DFT results

| compound | space group | case | theory | remark | result | experiment |
|---|---|---|---|---|---|---|
| CaRu$_2$S$_6$ | P-31m, no. 162 | - | DFT-LDA | doubtful: it includes the strain energy of another functional's geometry | ΔH$_f$ -0.89 eV per atom | - |
| NbW$_2$MoSe$_8$ | Cm, no. 8 | $\mathrm{Nb_{W}}^{×}$ center (site 2 of 2), 24-site supercell | rVV10 | - | near-Fermi-level density of states (DOS, window half-width ≈ 0.4 eV) 0.492 states/eV per atom | - |
| Cr$_3$N$_2$ | R-3c, no. 167 | (0001) facet, t$_{film}$ = 7.1 Å | GGA-PBEsol | - | near-Fermi-level density of states (DOS, window half-width ≈ 0.2 eV) 0.954 states/eV per atom | - |
| MgLa2YO | P4/mmm | neutral Y-on-La antisite, 30-atom cell, from the pure elements | vdW-DF-cx | doubtful: it includes the strain energy of another functional's geometry | E$_{form}$ 0.11 eV | - |
| delafossite CuGaO2 | R-3m | Sb substituting for Ga, 14.3% Sb | RS-DDH | - | calculated width of the largest electronic gap close to E$_F$ 2.571 eV; calculated highest occupied to lowest unoccupied eigenvalue gap 2.571 eV | undoped CuGaO2 (R-3m): band gap 2.55 eV (powder, optical absorption) |
| ordered GaP$_{0.2}$Sb$_{0.8}$ | Imm2, no. 44 | (100) facet, t$_{film}$ = 8.5 Å | HLE17 | - | calculated lowest direct band-gap energy E$_{dir}$ 1.367 eV | - |
| Ca$_3$Pd$_2$As$_4$ | C2/m, no. 12 | (110) facet, t$_{film}$ = 8.1 Å | DFT-LDA | - | electron work function 3.90 eV | - |
| Ag2Co2TeO6 | C2/m | - | r²SCAN | - | largest local spin magnetic moment μ$_{spin}$ 2.669 μ_B; median photon energy of the optical transitions 6.370 eV | - |
| MoSi$_2$C$_3$ | P6$_3$mc, no. 186 | $\mathrm{Si_{Mo}}^{×}$ center, 48-site supercell | r²SCAN | - | average nearest-neighbor outward relaxation at the defect site -0.158 Å; displacement d$_{max}$ of the most displaced host atom 0.189 Å | - |
| Mg$_4$La$_2$PdAu | Amm2, no. 38 | $\mathrm{N_{i}}^{×}$ center, 32-site supercell | HSE | - | near-Fermi-level density of states (DOS, window half-width ≈ 0.4 eV) 0.471 states/eV per atom | - |
| alpha′-Ag$_3$In | Pm-3m, no. 221 | - | DFT-LDA | doubtful | near-Fermi-level density of states (DOS, window half-width ≈ 0.4 eV) 0.326 states/eV per atom | - |
| MnCoB$_2$ | Pmc2$_1$, no. 26 | - | r²SCAN | - | lattice parameter along the a axis 2.977 Å; b lattice parameter 3.974 Å; c-axis length 5.427 Å | - |